1. CuPt-type PtAg: DFT (r2SCAN) softest optical mode frequency at q = 0 (negative if unstable) 71.71 cm^-1
2. HfSiO4 (I41/amd): DFT (PBEsol) bulk modulus 231 GPa
3. AlTiC₂ (No. 166): DFT (r2SCAN) volume 10 Å³ per atom
4. CsAu₃S₂ (No. 164): SCAN hole conductivity effective mass (directional harmonic mean) 0.567 m0
5. NbC (No. 187): DFT (r2SCAN) density of electronic states g(E) within roughly 0.2 eV on either side of the Fermi level 0.785 states/eV per atom, average Fermi velocity 3.735 10⁵ m/s, Drude ħω_p (rms average over x, y and z) 5.384 eV, unscreened plasma energy in the basal plane 5.604 eV, Drude ħω_p (c-axis component) 4.915 eV, direction-averaged resistivity scaling figure of merit (ρ_0λ) 7.244 10⁻¹⁶ Ω m²
6. 2H-ZnS, -1% equibiaxial strain in (11-20): DFT (PBEsol) Hill-averaged Poisson ratio 0.323, longitudinal sound speed in the polycrystalline material 5.484 km s⁻¹, polycrystalline transverse sound velocity 2.805 km s⁻¹, Debye temperature from elastic constants 350.9 K [measured: unstrained ZnS (P63mc): Poisson's ratio = 0.31 (single crystal); unstrained ZnS (sphalerite, F-43m): longitudinal speed of sound = 5.38 km/s (isotropic polycrystalline average), transverse speed of sound = 2.56 km/s (mean value for mineral); unstrained ZnS (β (cubic), F-43m): Debye temperature = 340 K (single crystal)]
7. magnesite (MgCO3) (R-3c), -0.8% biaxial strain in the (10-10) plane: PET-MAD-S 1.6 (machine-learned potential) κ_l,avg (300 K) 17.47 W/m-K, in-plane (⊥ c) lattice thermal conductivity at 300 K 17.31 W/m-K, κ_L along the c axis at 300 K 17.78 W/m-K, isotopically pure lattice thermal conductivity κ_pure at 300 K, averaged over x, y and z 17.89 W/m-K [measured: unstrained MgCO3 (magnesite, R-3c): thermal conductivity = 5.82 W/(m K) (298 K, natural), thermal conductivity = 5.83 W/(m K) (polycrystal, 298 K), thermal conductivity = 5.83 W/(m K) (polycrystal, 298 K, average over crystal orientations)]
8. ordered HgTe₀.₂₅Se₀.₇₅ (No. 215): DFT (PBEsol) volumetric mass density 7.970 g/cm3, mean NN distance 2.690 Å, a-axis length 6.241 Å, mean bond length at the Te site for 4-fold coordination 2.784 Å, mean bond length at the Se site for 4-fold coordination 2.677 Å
9. Ag3Cu3Sn2 (P-6m2): DFT (r2SCAN) density of electronic states g(E) within roughly 0.2 eV on either side of the Fermi level 0.253 states/eV per atom, G_VRH 32.83 GPa, Young's modulus (Voigt–Reuss–Hill average) 88.96 GPa, C11 134.1 GPa, C12 82.67 GPa, C13 83.00 GPa
10. YRh₃C (No. 221), cell parameters taken from YRh₃B: DFT (PBEsol) mean NN distance 2.247 Å, average of the 6 shortest interatomic distances from the C site 2.075 Å
11. TiNbN₂ (No. 187): DFT (r2SCAN) volume 10 Å³ per atom
12. MoTiGe2Si2 (F222): DFT (PBE) ΔE_f -0.4 eV atom⁻¹
13. NaAlSi (F-43m): PET-OMat-S (machine-learned potential) ΔE_f 0.1 eV atom⁻¹
14. rock salt MgO: DFT (PBEsol) bulk modulus 161 GPa [measured: bulk modulus = 160 GPa (cubic)]
15. HfZr2AlN4 (I-4m2): DFT (PBEsol) density of electronic states g(E) within roughly 0.2 eV on either side of the Fermi level 0.203 states/eV per atom, G_VRH 173.0 GPa, Young's modulus (Voigt–Reuss–Hill average) 425.6 GPa, C11 544.7 GPa, C12 119.6 GPa, C13 114.5 GPa
16. cubic Sr₂Si: PET-OMAD-S (machine-learned potential) volume 36 Å³ per atom [measured: Sr2Si (Pnma): volume = 33.35 Å³/atom (diffraction)]
17. zinc blende CdS, +2% (111) biaxial strain, out-of-plane dimension fixed: MACE-MPA-0 (machine-learned potential) E_strain 7.440 meV/atom, mean in-plane stress σ_∥ (positive = tensile) 2.171 GPa
18. SiC (P-6m2): DFT (r2SCAN) (remark: doubtful: it includes the strain energy of another functional's geometry) ΔE_f 1.1 eV atom⁻¹ [measured: SiC (β, cubic, F-43m): formation enthalpy = -65.3 kJ/mol (298 K)]
19. CaPb3 (Pm-3m): r2SCAN+SOC (remark: doubtful) average Fermi velocity 4.881 10⁵ m/s
20. SrCd₂Si₂ (No. 139): WC density of electronic states g(E) within roughly 0.2 eV on either side of the Fermi level 0.303 states/eV per atom
21. wurtzite BeO (P63mc), -1% biaxial strain in the (0001) plane: DFT (PBE) theoretical energy band gap 7.6 eV [measured: unstrained BeO (wurtzite, P63mc): band gap = 10.59 eV]
22. TiTaIr₂ (No. 123): DFT (PBEsol) direction-averaged resistivity scaling figure of merit (ρ_0λ) 10.18 10⁻¹⁶ Ω m², basal-plane resistivity scaling figure of merit (ρ_0λ) 8.616 10⁻¹⁶ Ω m², ρ_0 × λ (∥ c) 15.95 10⁻¹⁶ Ω m², Hill-averaged Poisson ratio 0.326, longitudinal sound speed in the polycrystalline material 4.995 km s⁻¹, polycrystalline transverse sound velocity 2.539 km s⁻¹
23. InAl₃P₂As₂ (No. 115): DFT (PBE) hole conductivity effective mass (directional harmonic mean) 0.261 m0
24. ordered Mg₀.₅Zn₀.₅O (No. 156), uniaxially strained by +3% along [0001]: PBEsol+D3 (remark: doubtful) hole conductivity effective mass (directional harmonic mean) 0.758 m0
25. NaCl-type CaTe, -1% equibiaxial strain in (111): PBE+rVV10L E_strain 1.380 meV/atom, mean in-plane stress σ_∥ (positive = tensile) -0.698 GPa
26. AgAl (No. 164): DFT (PBEsol) (remark: doubtful) density of electronic states g(E) within roughly 0.2 eV on either side of the Fermi level 0.253 states/eV per atom
27. NbMoRhAl (No. 99): PET-OMat-S (machine-learned potential) (remark: doubtful: the cell is unstable against strain in DFT) C11 216.9 GPa, C12 186.6 GPa, C13 143.7 GPa, C33 286.5 GPa, C44 -61.71 GPa
28. ordered AlSb₀.₅P₀.₅ (No. 166): DFT (PBEsol) bulk modulus 83 GPa
29. NbAl (I41/amd): DFT (r2SCAN) volume 17 Å³ per atom
30. Na (Im-3m), at 6 GPa: DFT (PBEsol) density of electronic states g(E) within roughly 0.2 eV on either side of the Fermi level 0.371 states/eV per atom, average Fermi velocity 11.59 10⁵ m/s, G_VRH 5.58 GPa, Young's modulus (Voigt–Reuss–Hill average) 15.67 GPa, C11 29.17 GPa, C12 25.80 GPa [measured: Na (Im-3m) at ambient pressure: C11 = 7.39 GPa (single crystal, 299 K, low reliability), C12 = 6.3 GPa (single crystal, 298 K); Na (bcc, Im-3m) at ambient pressure: shear modulus = 2.53 GPa (298 K), Young's modulus = 6.8 GPa (298 K)]
31. Ca2N (R-3m): WC density of electronic states g(E) within roughly 0.2 eV on either side of the Fermi level 0.298 states/eV per atom, average Fermi velocity 4.608 10⁵ m/s
32. Ba₂CuO₂Cl (No. 166): DFT (PBEsol) (remark: without LO-TO splitting) highest Γ-point phonon frequency 645 cm^-1